First-principles data

hexagonal Lu2Zn3P4 (space group P6_3/mmc, No. 194), temperature: 300 by Boltzmann equation in r2SCAN => mean lattice thermal conductivity at 300 K by the Boltzmann equation in r2SCAN 6.61 W/(m K), lattice thermal conductivity in r2SCAN at 300 K in the worst direction 2.61 W/(m K), ratio of the lattice thermal conductivity in r2SCAN at 300 K in the best direction to that in the worst 3.3, mean width of the phonons, as a share of their frequency, in r2SCAN at 300 K 1.9 %, share of the lattice thermal conductivity that is tunnelling between modes at 300 K by the Boltzmann equation in r2SCAN 2 %
rhombohedral KYO2 (space group R-3m, No. 166), temperature: 300, grain: 20 by Boltzmann equation in r2SCAN => mean lattice thermal conductivity at 300 K by the Boltzmann equation in r2SCAN 8.85 W/(m K), lattice thermal conductivity in its worst direction at 300 K by the Boltzmann equation in r2SCAN 4.64 W/(m K), ratio of the best direction's lattice thermal conductivity to the worst's at 300 K by the Boltzmann equation in r2SCAN 2.36, mean width of the phonons, as a share of their frequency, at 300 K by the Boltzmann equation in r2SCAN 1.8 %, share of the lattice thermal conductivity that is tunnelling between modes at 300 K by the Boltzmann equation in r2SCAN 2 %, lattice thermal conductivity in r2SCAN at 300 K in grains of 20 nm 4.4 W/(m K)
Na3AgO2 (space group Ibam) by Boltzmann equation in r2SCAN => mean lattice thermal conductivity at 300 K by the Boltzmann equation in r2SCAN 4.32 W/(m K)
monoclinic Th2AsO3 (space group C2/m, No. 12), temperature: 300 by Boltzmann equation in r2SCAN => mean lattice thermal conductivity at 300 K by the Boltzmann equation in r2SCAN 6.53 W/(m K)
rhombohedral SmOF, temperature: 300 by Boltzmann equation in r2SCAN => mean lattice thermal conductivity at 300 K by the Boltzmann equation in r2SCAN 7.59 W/(m K), lattice thermal conductivity in r2SCAN at 300 K in the worst direction 5.58 W/(m K), ratio of the lattice thermal conductivity in r2SCAN at 300 K in the best direction to that in the worst 1.5, mean width of the phonons, as a share of their frequency, in r2SCAN at 300 K 2.3 %, share of the lattice thermal conductivity that is tunnelling between modes at 300 K by the Boltzmann equation in r2SCAN 3 %
MgCoRhO4 (space group Imma), temperature: 300 by Boltzmann equation in r2SCAN => mean lattice thermal conductivity at 300 K by the Boltzmann equation in r2SCAN 55.65 W/(m K), lattice thermal conductivity in r2SCAN at 300 K in the worst direction 50.70 W/(m K), ratio of the best direction's lattice thermal conductivity to the worst's at 300 K by the Boltzmann equation in r2SCAN 1.19, mean width of the phonons, as a share of their frequency, at 300 K by the Boltzmann equation in r2SCAN 0.4 %, share of the lattice thermal conductivity that is tunnelling between modes at 300 K by the Boltzmann equation in r2SCAN 1 %
ZrSe3 (space group P21/m) by Boltzmann equation in r2SCAN+rVV10 => mean lattice thermal conductivity at 300 K by the Boltzmann equation in r2SCAN 4.44 W/(m K), lattice thermal conductivity in its worst direction at 300 K by the Boltzmann equation in r2SCAN 0.92 W/(m K), share of the lattice thermal conductivity that is tunnelling between modes at 300 K by the Boltzmann equation in r2SCAN 2 %; vs observed: thermal conductivity 5.4 W/(m K) (polycrystal, 82% dense, 300 K, PPMS)
Ruddlesden–Popper NaYTiO4 (space group P-42_1m, No. 113), temperature: 300 by Boltzmann equation in r2SCAN => mean lattice thermal conductivity at 300 K by the Boltzmann equation in r2SCAN 2.47 W/(m K), lattice thermal conductivity in r2SCAN at 300 K in the worst direction 1.52 W/(m K), ratio of the lattice thermal conductivity in r2SCAN at 300 K in the best direction to that in the worst 1.9, mean width of the phonons, as a share of their frequency, in r2SCAN at 300 K 5.3 %, share of the lattice thermal conductivity that is tunnelling between modes at 300 K by the Boltzmann equation in r2SCAN 32 %
orthorhombic PdF4 (space group Fdd2, No. 43) by Boltzmann equation in r2SCAN => mean lattice thermal conductivity at 300 K by the Boltzmann equation in r2SCAN 3.95 W/(m K)
scheelite-type PbWO4, temperature: 300 by Boltzmann equation in r2SCAN => mean lattice thermal conductivity at 300 K by the Boltzmann equation in r2SCAN 1.44 W/(m K), lattice thermal conductivity in its worst direction at 300 K by the Boltzmann equation in r2SCAN 1.33 W/(m K), ratio of the best direction's lattice thermal conductivity to the worst's at 300 K by the Boltzmann equation in r2SCAN 1.12
marcasite RuP2 by Boltzmann equation in r2SCAN => mean lattice thermal conductivity at 300 K by the Boltzmann equation in r2SCAN 40.25 W/(m K)
tetragonal BaB2S4 (space group P4/nbm, No. 125), temperature: 300 by Boltzmann equation in r2SCAN => mean lattice thermal conductivity at 300 K by the Boltzmann equation in r2SCAN 8.23 W/(m K)
tetragonal K3Ba2Bi3 (space group I-42m, No. 121), temperature: 300 by Boltzmann equation in r2SCAN+rVV10 => mean lattice thermal conductivity at 300 K by the Boltzmann equation in r2SCAN 0.37 W/(m K)
LiCu2VS4 (space group Fmm2), temperature: 300 by Boltzmann equation in r2SCAN => mean lattice thermal conductivity at 300 K by the Boltzmann equation in r2SCAN 5.60 W/(m K), lattice thermal conductivity in r2SCAN at 300 K in the worst direction 1.63 W/(m K), ratio of the lattice thermal conductivity in r2SCAN at 300 K in the best direction to that in the worst 4.8, mean width of the phonons, as a share of their frequency, in r2SCAN at 300 K 2.2 %, share of the lattice thermal conductivity that is tunnelling between modes at 300 K by the Boltzmann equation in r2SCAN 2 %
orthorhombic LiBaYO3 (space group Cmcm, No. 63), temperature: 300 by Boltzmann equation in r2SCAN+rVV10 => mean lattice thermal conductivity at 300 K by the Boltzmann equation in r2SCAN 4.54 W/(m K), share of the lattice thermal conductivity that is tunnelling between modes at 300 K by the Boltzmann equation in r2SCAN 7 %
La8O8Te3Se (space group P4/mmm) by Boltzmann equation in r2SCAN => mean lattice thermal conductivity at 300 K by the Boltzmann equation in r2SCAN 5.89 W/(m K)
monoclinic Na2PdO3 (space group C2/m, No. 12) by Boltzmann equation in r2SCAN => mean lattice thermal conductivity at 300 K by the Boltzmann equation in r2SCAN 11.33 W/(m K)
Ga4Ge3O12 (space group C2/m), temperature: 300 by Boltzmann equation in r2SCAN => mean lattice thermal conductivity at 300 K by the Boltzmann equation in r2SCAN 16.08 W/(m K)
CsCuTeO3 (space group P21/m), temperature: 300 by Boltzmann equation in r2SCAN => mean lattice thermal conductivity at 300 K by the Boltzmann equation in r2SCAN 0.60 W/(m K)
hexagonal Mg2Pt3O8 (space group P6_3mc, No. 186), temperature: 300 by Boltzmann equation in r2SCAN => mean lattice thermal conductivity at 300 K by the Boltzmann equation in r2SCAN 17.62 W/(m K), lattice thermal conductivity in r2SCAN at 300 K in the worst direction 7.75 W/(m K), ratio of the lattice thermal conductivity in r2SCAN at 300 K in the best direction to that in the worst 2.9, mean width of the phonons, as a share of their frequency, in r2SCAN at 300 K 0.9 %, share of the lattice thermal conductivity that is tunnelling between modes at 300 K by the Boltzmann equation in r2SCAN 2 %
hexagonal CsZrO(BO3) (space group P-62m, No. 189), temperature: 300 by Boltzmann equation in r2SCAN => mean lattice thermal conductivity at 300 K by the Boltzmann equation in r2SCAN 4.13 W/(m K), lattice thermal conductivity in r2SCAN at 300 K in the worst direction 2.84 W/(m K), ratio of the lattice thermal conductivity in r2SCAN at 300 K in the best direction to that in the worst 2.4, mean width of the phonons, as a share of their frequency, in r2SCAN at 300 K 2.1 %, share of the lattice thermal conductivity that is tunnelling between modes at 300 K by the Boltzmann equation in r2SCAN 11 %
LaCoN3 (space group C2/m), temperature: 300, grain: 50 by Boltzmann equation in r2SCAN => mean lattice thermal conductivity at 300 K by the Boltzmann equation in r2SCAN 3.06 W/(m K), lattice thermal conductivity in r2SCAN at 300 K in grains of 50 nm 1.9 W/(m K)
orthorhombic BaCuScS3 (space group Cmcm, No. 63), temperature: 300 by Boltzmann equation in r2SCAN+rVV10 => mean lattice thermal conductivity at 300 K by the Boltzmann equation in r2SCAN 3.80 W/(m K), share of the lattice thermal conductivity that is tunnelling between modes at 300 K by the Boltzmann equation in r2SCAN 5 %
orthorhombic CaI2 (space group Pbcn, No. 60), temperature: 300 by Boltzmann equation in r2SCAN+rVV10 => mean lattice thermal conductivity at 300 K by the Boltzmann equation in r2SCAN 0.85 W/(m K)
rhombohedral K3IrCl6 (space group R-3, No. 148), temperature: 300 by Boltzmann equation in r2SCAN => mean lattice thermal conductivity at 300 K by the Boltzmann equation in r2SCAN 0.52 W/(m K)
FePS (space group P21/c), temperature: 300 by Boltzmann equation in r2SCAN => mean lattice thermal conductivity at 300 K by the Boltzmann equation in r2SCAN 53.61 W/(m K), share of the lattice thermal conductivity that is tunnelling between modes at 300 K by the Boltzmann equation in r2SCAN 0.0 %
Pt2ZrSe6 (space group P-3m1), temperature: 300 by Boltzmann equation in r2SCAN+rVV10 => mean lattice thermal conductivity at 300 K by the Boltzmann equation in r2SCAN 29.42 W/(m K), lattice thermal conductivity in its worst direction at 300 K by the Boltzmann equation in r2SCAN 0.95 W/(m K), share of the lattice thermal conductivity that is tunnelling between modes at 300 K by the Boltzmann equation in r2SCAN 0.0 %
monoclinic Tb4N2Se3 (space group C2/m, No. 12), temperature: 300 by Boltzmann equation in r2SCAN => mean lattice thermal conductivity at 300 K by the Boltzmann equation in r2SCAN 4.88 W/(m K), lattice thermal conductivity in r2SCAN at 300 K in the worst direction 3.39 W/(m K), ratio of the lattice thermal conductivity in r2SCAN at 300 K in the best direction to that in the worst 2.0, mean width of the phonons, as a share of their frequency, in r2SCAN at 300 K 0.9 %, share of the lattice thermal conductivity that is tunnelling between modes at 300 K by the Boltzmann equation in r2SCAN 2 %
trigonal Zn3PI3 (space group P3_1, No. 144), temperature: 300 by Boltzmann equation in r2SCAN+rVV10 => mean lattice thermal conductivity at 300 K by the Boltzmann equation in r2SCAN 1.29 W/(m K), lattice thermal conductivity in its worst direction at 300 K by the Boltzmann equation in r2SCAN 1.20 W/(m K), ratio of the best direction's lattice thermal conductivity to the worst's at 300 K by the Boltzmann equation in r2SCAN 1.11, mean width of the phonons, as a share of their frequency, in r2SCAN with dispersion forces at 300 K 2.3 %, share of the lattice thermal conductivity that is tunnelling between modes in r2SCAN with dispersion forces at 300 K 10 %
Ba3Ga2N4 (space group Pnna), temperature: 300 by Boltzmann equation in r2SCAN => mean lattice thermal conductivity at 300 K by the Boltzmann equation in r2SCAN 1.98 W/(m K), lattice thermal conductivity in r2SCAN at 300 K in the worst direction 1.41 W/(m K), ratio of the lattice thermal conductivity in r2SCAN at 300 K in the best direction to that in the worst 2.2, mean width of the phonons, as a share of their frequency, in r2SCAN at 300 K 2.5 %, share of the lattice thermal conductivity that is tunnelling between modes at 300 K by the Boltzmann equation in r2SCAN 20 %
orthorhombic LaBO3 (space group Pnma, No. 62), temperature: 300, grain: 20 by Boltzmann equation in r2SCAN => mean lattice thermal conductivity at 300 K by the Boltzmann equation in r2SCAN 4.19 W/(m K), lattice thermal conductivity in its worst direction at 300 K by the Boltzmann equation in r2SCAN 4.05 W/(m K), ratio of the best direction's lattice thermal conductivity to the worst's at 300 K by the Boltzmann equation in r2SCAN 1.08, mean width of the phonons, as a share of their frequency, at 300 K by the Boltzmann equation in r2SCAN 2.2 %, share of the lattice thermal conductivity that is tunnelling between modes at 300 K by the Boltzmann equation in r2SCAN 7 %, lattice thermal conductivity in r2SCAN at 300 K in grains of 20 nm 2.3 W/(m K)
orthorhombic MgTeO4 (space group Cmmm, No. 65), temperature: 300 by Boltzmann equation in r2SCAN => mean lattice thermal conductivity at 300 K by the Boltzmann equation in r2SCAN 29.92 W/(m K)